formula; symmetry; system; method; remark; result; lab value
Ge2PbSi; No. 156; with the lattice vectors of SnSiGe2; PBEsol; -; average DOS within approximately ±0.2 eV of the Fermi level 0.125 states/eV per atom; -
Au3In4Sn2; No. 164; ε_[0001] = +2.25%, uniaxial; r2SCAN; -; average transverse strain -0.798 %; -
Sr2CP2Cl2; C2/m; -1% biaxial strain in the (001) plane; PBE; -; "cell length a 8.672 Å; lattice parameter b 5.169 Å; length of lattice vector c 8.873 Å; crystallographic density D_x 2.771 g/cc; ⟨d_NN⟩ 2.384 Å; shortest P–neighbor distance in the first coordination shell 1.644 Å"; -
BaHSiY; No. 187; -; PBEsol; -; wavenumber of the lowest-lying optical phonon at the Brillouin zone centre (negative if imaginary) 82.47 cm-1; -
KCrF3; Pm-3m; at 6 GPa; LDA; -; "average DOS within approximately ±0.2 eV of the Fermi level 0.170 states/eV per atom; spin polarisation in the vicinity of the Fermi level 100 %; largest single-site spin moment (m_max) 3.708 μ_B"; KCrF3 (monoclinic perovskite (I112/m), C2/m) at ambient pressure: ordered moment = 3.34 μB (for Cr, 10 K, neutron powder diffraction)
WMoS4; P-6m2; -; PET-OMat-S+D3(BJ) (machine-learned potential); -; volume per atom 17.6 Å³ per atom; -
AlGaN3Sb; No. 9; -; SevenNet-0+D3(BJ) (machine-learned potential); -; wavenumber of the lowest-lying optical phonon at the Brillouin zone centre (negative if imaginary) 104.5 cm-1; -
Br6Li3Y; No. 225; -; r2SCAN; -; "crystallographic density D_x 3.113 g/cc; ⟨d_NN⟩ 2.889 Å; cell length a 10.79 Å; mean first-shell distance at the Li site 3.582 Å"; -
WMo3Te8; Pmm2; -1% biaxial strain in the (010) plane; rVV10; -; volume per atom 26.2 Å³ per atom; -
C2InV; No. 160; +4.5% biaxial strain in (11-20), no Poisson relaxation; PBEsol; -; "⟨d_NN⟩ 1.983 Å; shortest V–neighbor distance in the first coordination shell 1.822 Å; longest V bond length in the first coordination shell 2.105 Å"; -
C2SiTi; No. 160; -; PBE; without LO-TO splitting; highest optical phonon frequency at Γ 866 cm-1; -
F10MnSr2Zn2; No. 12; -; r2SCAN; -; largest single-site spin moment (m_max) 4.610 μ_B; -
ordered GeS0.125Se0.875; No. 6; ε_[010] = -2.4%, uniaxial; rev-vdW-DF2; -; "total energy per atom referenced to zero strain 2.303 meV/atom; axial stress under uniaxial loading (tensile positive) -1.296 GPa"; -
HfPdSiW; No. 47; -; PBE; -; volume per atom 16.1 Å³ per atom; -
Co2IrRh; No. 8; ε_[010] = +1%, uniaxial; optB88-vdW; -; "average DOS within approximately ±0.2 eV of the Fermi level 1.460 states/eV per atom; average Fermi velocity 3.098 10⁵ m/s; spin polarisation in the vicinity of the Fermi level -6.13 %; largest single-site spin moment (m_max) 1.087 μ_B"; -
TaPbSe2; P-6m2; +6.75% shear strain between [0001] and [1-100]; PET-MAD-S 1.6 (machine-learned potential); -; "total energy per atom referenced to zero strain 1.882 meV/atom; τ 0.408 GPa"; -